1. cubic Sc-Co-Sn compound ScCo2Sn [Fm-3m, #225]: r²SCAN (remark: without LO-TO splitting) highest Γ-point phonon frequency 277 1/cm
2. monoclinic GeP [C2/m, #12]: r2SCAN+rVV10 (remark: without LO-TO splitting) highest Γ-point phonon frequency 378 1/cm [measured: highest zone-centre phonon 375 cm⁻¹ (single crystal, polarised Raman)]
3. monoclinic Cr2OSe [P21/m, #11]: r²SCAN (remark: without LO-TO splitting) highest Γ-point phonon frequency 532 1/cm
4. rhombohedral Ni2FePdO6 (nickel iron palladium oxide) [R3, #146]: r2SCAN+U (remark: without LO-TO splitting) highest Γ-point phonon frequency 589 1/cm